DFT results

r2SCAN meta-GGA gives tetragonal BaSrNb₂O₆ in P4/mmm a density of states within about 0.2 eV of the Fermi energy of 0.259 states/eV per atom. DFT (PBE) gives tetragonal Mn₂SeTe in P4̄m2 (remark: not the ground state) a longitudinal sound speed in the polycrystalline material of 3.751 km s⁻¹, a polycrystalline transverse sound velocity of 1.716 km s⁻¹ and a θ_D^el of 186.7 K. GLLB-SC gives monoclinic Sn₅Ge₃O₈ in Cm (at 1 GPa) a m_h* (harmonic average over directions) of 1.073 m_e. HSE06@PBE predicts that a free-standing 2D crystal of arsenious sulfide (As₂S₃) has a VBM depth below vacuum of 6.21 eV. PET-OMat-S (machine-learned potential) gives orthorhombic Ta₂NbAl₉ in Fmmm (+1.6% uniaxial strain along [001]) a V/N of 16.2 Å^3/atom. DFT (PBEsol) gives a sheet of Si4N4Cl3Br (remark: doubtful) a conduction band minimum below the vacuum level of 3.69 eV. DFT (PBE) predicts that orthorhombic TiV₂WN₄ in Pmm2 has a length of lattice vector a of 2.818 Å, a length of lattice vector b of 5.456 Å, a cell parameter along the c axis of 4.864 Å, a mass density of 8.650 g/cm^3, a mean nearest-neighbor separation of 2.108 Å and a min. W–1NN distance of 2.093 Å. CHGNet 0.3.0 (machine-learned potential) gives tetragonal Cu₂ZnO₄ in I4₁/amd (+2% biaxial strain in the (110) plane, other dimensions held) an energy difference ΔE with respect to the unstrained lattice of 2.611 meV/atom and a mean in-plane stress σ_∥ (positive = tensile) of 1.951 GPa. MACE-MPA-0 (machine-learned potential) predicts that rhombohedral Pd₃Au₃Al₂ in R3̄m has a C44 of 24.99 GPa. MACE-MPA-0 (machine-learned potential) predicts that tetragonal HgBa₂CuO₄ in P4/mmm (+3% biaxial strain in the (001) plane, other dimensions held) has a min. optical phonon freq. at Γ (imag. as negative) of 15.14 cm-1. PET-MAD-S 1.6+D3(BJ) (machine-learned potential) predicts that rhombohedral lithium aluminum tetrafluoride (LiAlF₄) in R3̄m has an E_form of -3.38 eV/atom. DFT (PBE) predicts that hexagonal Sc₄GeAlC₂ in P6̄m2 (-1.5% uniaxial strain along [0001]) has a V/N of 17.0 Å^3/atom. DFT (PBEsol) predicts that stannite Cu2MnSnS4 in I-42m (+2% biaxial strain in the (110) plane) has a strain component in the direction normal to (110) of -1.754 %. r2SCAN+rVV10 predicts that monoclinic Ti₃Si₃C₅ in Cm (remark: doubtful: it includes the strain energy of another functional's geometry) has an E_form of -0.11 eV/atom. WC gives tetragonal SiPdGe in P4/nmm a density of states within about 0.2 eV of the Fermi energy of 0.467 states/eV per atom. r2SCAN+SOC predicts that TaRe3S4Te4 in R3m (remark: doubtful: it includes the strain energy of another functional's geometry) has an E_form of -0.53 eV/atom. DFT (PBEsol) gives trigonal Cd₂ZnSeTe₂ in P3m1 an E_form of -0.42 eV/atom. GW (G0W0@LDA) gives tetragonal tin(IV) oxide (SnO₂) in P4₂/nmc a calculated energy band gap of 2.34 eV. Measurements on SnO2 (phase not stated) find a band gap of 3.5 eV (approximate value, undoped n-type). PET-OMat-S (machine-learned potential) gives tetragonal BaMnPBi in I4/mmm a V/N of 27.5 Å^3/atom. r2SCAN meta-GGA predicts that RbThCuS3 in Cmcm has an E_form of -1.72 eV/atom. AM05 gives orthorhombic In₃PAsSb in Imm2 (+1.5% biaxial strain in the (001) plane, other dimensions held) a calculated energy band gap of 0.00 eV. DFT (PBE) gives monoclinic Cu₂ScAlO₄ in C2/m a mass density of 4.665 g/cm^3, a mean nearest-neighbor separation of 1.899 Å, a length of lattice vector a of 11.54 Å, a length of lattice vector b of 3.064 Å, a cell parameter along the c axis of 5.354 Å and a conventional-cell β of 98.63 degrees. PET-OMat-S (machine-learned potential) gives hexagonal zinc telluride (ZnTe) in P6₄22 an E_form of -0.34 eV/atom. In experiments on ZnTe (F-43m), the formation enthalpy is -28.1 kcal/mol (298 K). DFT (PBE) gives orthorhombic Re₃B in Cmcm (+3% uniaxial strain along [010], other dimensions held) a mean nearest-neighbor separation of 2.263 Å, a min. Re–1NN distance of 2.249 Å and a largest Re–ligand distance in the first coordination shell of 2.277 Å. PBE+D3(BJ) predicts that trigonal Hf₃SSe₄Te in P3m1 has a V/N of 24.5 Å^3/atom. DFT-LDA predicts that monoclinic GaInAsSb in C2/m has a V/N of 22.1 Å^3/atom. rSCAN predicts that trigonal Nb₂Se₃Te in P3m1 has a density of states within about 0.4 eV of the Fermi energy of 0.604 states/eV per atom. rev-vdW-DF2 gives trigonal tungsten(IV) sulfide (WS₂) in P3̄m1 (at 3 GPa) a V/N of 16.9 Å^3/atom. Experiment gives WS2 (R3m) at ambient pressure a volume of 17.74 Å³/atom (diffraction). DFT (PBE) gives delafossite silver aluminium oxide in R3̄m (remark: without LO-TO splitting) a highest optical phonon frequency at Γ of 670 cm-1. In experiments on it, the highest zone-centre phonon is 711 cm⁻¹ (3-layer polytype, powder, Raman). r2SCAN meta-GGA gives orthorhombic RbScOSe in Pmm2 a V/N of 26.8 Å^3/atom. DFT (PBE) gives monoclinic hafnium zirconate (HfZrO₄) in P2₁/m (+2% biaxial strain in the (001) plane, other dimensions held) a calculated energy band gap of 4.15 eV. DFT (PBEsol) predicts that monoclinic Al₈C₃Ge₃ in C2/m (on the lattice of Al8C3Si3) has a mean nearest-neighbor separation of 2.086 Å and a Ge-site bond distance averaged over the first neighbor shell of 2.493 Å.